Calculated properties

In experiments on the (110) surface of GaSb (F-43m), the ionisation energy is 4.91 eV ((110) face). When the (1 1 0) surface plane of GaSb-I (6.5 Å thick layer) is calculated with LAK, the ionization potential is 4.63 eV.